DFT results

We ran HSE on Tl3Y5O12 (R-3) and found that its calculated band gap is 2.68 eV.
We ran r²SCAN on tetragonal barium tetrafluorostannate and found that its shear modulus is 17 GPa and its Young's modulus is 42 GPa.
When Na₈GdGa₄AlGe₆O₂₄B₂H₈ (P-4) is calculated with HSE, the calculated least direct gap is 5.52 eV.
We ran optB86b-vdW on Au₂Cu₃ (I4/mmm) and found that its net magnetic moment is 0.00 μB per atom.
We ran r²SCAN on Mo₂NbKSe₆ (P-62m) and found that its density is 5.16 g/cm³, its energy above competing phases is -35 meV/atom and its cohesive energy is 4.37 eV/atom.
We ran r2SCAN+rVV10 on AgGaP2S6 (P-31c) and found that its volume is 20.5 Å³ per atom.
We ran r²SCAN on Sc₃Ge₆SbTe₁₂ (P-1) and found that its volume is 29.8 Å³ per atom.
When AlRu₂Sc (Fm-3m) is calculated with r²SCAN, the net magnetic moment is 0.00 μB per atom.
When W₄Nb₅CsSi₁₈N₃₆ (P-6) is calculated with r²SCAN, the density is 4.47 g/cm³, the energy above competing phases is 41 meV/atom, the cohesive energy is 6.17 eV/atom and the states at Fermi level is 0.14 per eV per atom.
When the (11-20) Al₄Zn₂Au₃Pd₃ surface (P-3m1) is calculated with r²SCAN, the work function is 4.78 eV.
When HgY₅LaN₆ (P4/nmm) is calculated with r²SCAN, the mean surface energy of the equilibrium shape is 0.49 J/m², the share of the equilibrium shape on its main form of face is 62 %, the flatness of the equilibrium shape is 3.25, the elongation of the equilibrium shape is 1, the sphericity of the equilibrium shape is 0.68 and the formation energy of a 5 nm particle is -1.626 eV per atom.
We ran GGA-PBEsol on CrGe₂ (I4/mcm) and found that its bulk modulus is 157 GPa.
When the (0001) surface of Ni3Ga2Ge (P6/mmm) (slab: large) is calculated with r²SCAN, the adsorption energy of H by r2SCAN is -0.64 eV, the adsorption energy of CH3 by r2SCAN is 0.43 eV and the adsorption energy of H less that of CH3 by r2SCAN is -1.07 eV.
We ran r²SCAN on the (10-11) NiAs-type magnesium sulfide surface and found that its surface energy is 0.83 J/m².
We ran r²SCAN on Ta₄BaO₁₁ (P6₃22) and found that its density is 8.00 g/cm³, its energy above competing phases is 12 meV/atom and its cohesive energy is 7.26 eV/atom.
When Nb₂CSe₂ (P-3m1) is calculated with r2SCAN+rVV10, the net magnetic moment is 0.00 μB per atom.
We ran r2SCAN+U+rVV10 on cuprous oxide (C2/m) and found that its formation energy is -0.53 eV per atom. In experiments on Cu2O (Pn-3m), the formation enthalpy is -167.4 kJ/mol, or -0.5783 eV/atom (298 K).
We ran r²SCAN on Al₂CdSiP₄ (Cmc2₁) and found that its density is 3.16 g/cm³, its energy above competing phases is 39 meV/atom and its cohesive energy is 3.79 eV/atom.
We ran HSE on Li10RhIrPd8In12 (F-43m) and found that its calculated band gap is 0.00 eV.
When PtZn₂O₄ (Cm) is calculated with r²SCAN, the formation energy is -1.22 eV per atom.
When Sn₄Zr₃Er₂ (P2₁/c) is calculated with r²SCAN (remark: 4f moments left out), the net magnetic moment is 0.00 μB per atom.
When In₂ZnCsAs₃ (P4₂/mmc) is calculated with r2SCAN+rVV10, the formation energy is -0.47 eV per atom.
We ran evGW0 on cadmium orthoborate (P-1) and found that its calculated band gap is 4.23 eV.
We ran r2SCAN+D4 on Zr₂HfSe₆ (P-3m1) and found that its shear modulus is 22 GPa and its Young's modulus is 52 GPa.
We ran r²SCAN on magnesium orthosilicate (Pmma) and found that its volume is 9.8 Å³ per atom. Experiment gives Mg2SiO4 (Pnma) a volume of 10.33 Å³/atom (298 K, diffraction).
We ran r²SCAN on ZnSc₂S (Cmcm) and found that its volume is 18.5 Å³ per atom.
When lead dioxide (P2/m) is calculated with r²SCAN, the volume is 15.7 Å³ per atom. As measured, PbO2 (P42/mnm) has a volume of 13.88 Å³/atom (diffraction).
When Al₂Ga₄Mg₃Te₁₂ (P1) is calculated with r²SCAN, the formation energy is -0.62 eV per atom.
We ran HSE on GaPO4 (P21/c) and found that its net magnetic moment is 0.00 μB per atom.
We ran r²SCAN on the (131) Hf₂LiN₃ surface (C2/m) and found that its surface energy is 1.32 J/m².
We ran r²SCAN on Pb₂Ti₉C₆ (P-31m) and found that its formation energy is -0.79 eV per atom.
When TiB₂O₅ (P2₁/c) is calculated with r²SCAN, the density is 3.91 g/cm³, the energy above competing phases is 85 meV/atom and the cohesive energy is 6.66 eV/atom.